First-principles data

| compound | symmetry | case | functional | remark | result | expt. |
|---|---|---|---|---|---|---|
| rhombohedral GeAs2S6 | R3 | - | TASK | - | theoretical min. direct gap minus Eg (TASK mGGA) 0.31 eV | - |
| α-tristrontium phosphate | - | - | hybrid DFT (HSE06) | - | magnetic moment per atom 0.00 μB per atom | - |
| triclinic MgV13O18 | P1 | gap: own, wavelength: 227, thickness: 500 | r2SCAN+U with independent particles and r2SCAN+U's gap, where absorption reaches 1 per μm | by direct transitions alone, 0.02 eV above the indirect gap | photon energy at which the absorption coefficient reaches 1 μm⁻¹ 0.74 eV | - |
| rhombohedral lead zirconate titanate 50/50 | R3 | - | DFT (r2SCAN) | - | magnetic moment per atom 0.00 μB per atom | - |
| orthorhombic TaRu2 (010) | Pnma | - | DFT (r2SCAN) | - | γ_surf 2.95 J/m² | - |
| pyroxene-type BiGaO3 | - | - | r2SCAN+rVV10 | - | formation enthalpy -1.74 eV/atom | - |
| rhombohedral TlLaSe2 | R-3m | - | strained cells' stresses (r2SCAN+rVV10) | - | longitudinal elastic stiffness given to AMSET 70 GPa | - |
| orthorhombic Sc7Ru2Te2 | Imm2 | - | DFT (r2SCAN) | - | formation enthalpy -0.75 eV/atom | - |
| orthorhombic LaTeI | Pnma | - | hybrid DFT (HSE06) | - | theoretical bandgap 2.75 eV | - |
| HfAu | P4/mmm | (112) surface | DFT (r2SCAN) | - | workfunction 3.96 eV | - |
| cubic Cu3TiTe4 | P-43m | - | DFT-PBEsol | - | shear modulus μ 15 GPa; E 39 GPa | - |
| rhombohedral HgInGa3As4S | R3m | - | r2SCAN+rVV10 | - | formation enthalpy -0.38 eV/atom | - |
| rocksalt strontium monotelluride | - | - | hybrid DFT (HSE06) | - | theoretical bandgap 2.48 eV | smallest direct gap 3.6 eV (optical spectroscopy) |
| pyrochlore yttrium hafnate | Fd-3m | - | G0W0@r2SCAN | - | G₀W₀ valence-band complexity factor 1.8; hole mass mh at the G_0W_0 level (min. over directions) 1.22 m_0; maximum directional hole effective mass (G₀W₀) 1.22 m_0; assured hole complexity factor (G0W0) 1.7; assured valence-band density of states effective mass in the G0W0 approximation 1.73 m_0 | - |
| tetragonal ScHf4N4 (001) | I4/m | - | DFT (r2SCAN) | - | workfunction 2.54 eV | - |
| tetragonal TiV2N | P4/nmm | - | DFT (r2SCAN) | - | formation enthalpy -0.99 eV/atom | - |
| monoclinic iron monoxide | C2/c | - | r2SCAN+U | - | largest atomic magnetic moment 3.39 μB; saturation magnetic polarisation Js 0.00 T; energetic preference for ferromagnetism over the lowest-lying alternative ordering -52 meV per magnetic atom | FeO (Fm-3m): ordered moment 4.03 μB (for Fe, for the composition Fe₀.₉₉O, at 8 K, by neutron diffraction, on a powder) |
| cubic MgCd3Se4 (110) | P-43m | - | r2SCAN+rVV10 | - | γ_surf 0.52 J/m² | - |
| orthorhombic Rb3Cd7 | Cmmm | - | DFT (r2SCAN) | - | magnetic moment per atom 0.00 μB per atom | - |
| rhombohedral PbSnTe2 | R-3m | - | r2SCAN+rVV10 | - | shear modulus μ 30 GPa; E 73 GPa | - |
| tetragonal EuMnSbF | P4/nmm | temperature: 300 | Boltzmann equation in the hybrid HSE06 | - | HSE06 mean relative line width of the phonon modes at 300 K from the Peierls-Boltzmann equation 2.30 %; ratio of coherences' conductivity κC to total lattice thermal conductivity at 300 K (Boltzmann equation, HSE06) 3.30 % | - |
| monoclinic CaGe(PO4)2 | C2/c | - | PBE0 | - | volume 11.7 Å^3/atom | volume 11.48 Å³/atom (293 K, diffraction) |
| tetragonal CaRh4Ge2 | P42/mnm | - | DFT (r2SCAN) | - | formation enthalpy -0.63 eV/atom | - |
| tetragonal CdBeSe2 | I-42d | - | derived from AMSET without the carriers' screening of phonons (r2SCAN's bands fitted to HSE06's, with spin-orbit coupling), and from the phonons' Boltzmann equation (r2SCAN) | - | p-type zT_max at 600 K with κ_lat extrapolated from 300 K 0.145 | - |